Computed values

Within EAM (force field), NiAl4 (C2/m) (at 10 GPa) is found to have a V/N of 14 A^3/atom.
Within GGA-PBEsol, LuAlGa2O6 (Cm) is found to have a conduction-band effective mass of 0.32 m_e.
Within PET-OMat-S (machine-learned potential), VNiCu (Imm2) (remark: without LO-TO splitting) is found to have a highest-frequency Γ mode without LO–TO splitting of 273 cm⁻¹.
Ca2ScTaO6 (P4/mmm) was studied in GGA-PBE (remark: doubtful: it includes the strain energy of another functional's geometry), where its enthalpy of formation equals -3.0 eV atom⁻¹.
alpha-Ti was studied in SevenNet-l3i5 (machine-learned potential), where its V/N equals 17 A^3/atom. Experiment gives it a volume of 17.66 Å³/atom (diffraction).
HgZn2SeTe2 (P3m1) (ε_biax = +4.5% in the (10-10) plane) was studied in PET-OMAD-S (machine-learned potential) (remark: without LO-TO splitting), where its highest-frequency Γ mode without LO–TO splitting equals 190 cm⁻¹.
Within GGA-PBE, Cs2TlBiBr6 (Fm-3m) (ε_biax = -2.4% in the (001) plane) is found to have a V/N of 42 A^3/atom.
Within HSE06@PBE, Ba2LaRuO6 (P-1) (pressure: 5 GPa) is found to have a max. atomic spin moment m_s of 1.997 μB. Experimentally, Ba2LaRuO6 (P-1) at ambient pressure has an ordered moment of 1.96 μB (powder, for Ru, neutron diffraction).
Within HSE, GaAs is found to have a computed minimum vertical band gap of 1.024 eV. Measurements on it find a band gap of 1.4 eV (cubic, 298 K).
Within r²SCAN, Cu3TeS3Cl (R3m) is found to have a computed band gap of 1.0 eV.
Within GGA-PBE, Hf2Ti3N5 (R-3m) (+1% uniaxial strain along [11-20], other dimensions held) is found to have an electronic DOS in a window of about ±0.2 eV centered on the Fermi energy of 0.399 states/eV per atom, a total energy per atom referenced to zero strain of 1.452 meV atom⁻¹ and a σ_uniaxial (tensile > 0) of 4.619 GPa.
Within GGA-PBEsol, Pb2Sb2Te5 (Cm) is found to have an average distance from the Sb site to its 6 nearest neighbors of 3.086 Å.
Within optB86b-vdW, BiGaN2 (R-3m) is found to have an electronic DOS in a window of about ±0.2 eV centered on the Fermi energy of 0.075 states/eV per atom.
Within PET-OMat-S (machine-learned potential), CdMnSe2 (Pm) (+1% biaxial strain in the (100) plane) is found to have a V/N of 28 A^3/atom.
Within PET-OMAD-S+D3(BJ) (machine-learned potential), Cd3HgTe4 (P3m1) (-0.5% biaxial strain in the (0001) plane) is found to have a V/N of 33 A^3/atom.
InAl2P3 (P3m1) (-3.6% biaxial strain in the (0001) plane) was studied in GGA-PBEsol, where its directionally averaged hole effective mass (harmonic mean) equals 0.310 m_e, its total energy per atom referenced to zero strain equals 31.39 meV atom⁻¹ and its mean in-plane stress σ_∥ (positive = tensile) equals -6.605 GPa.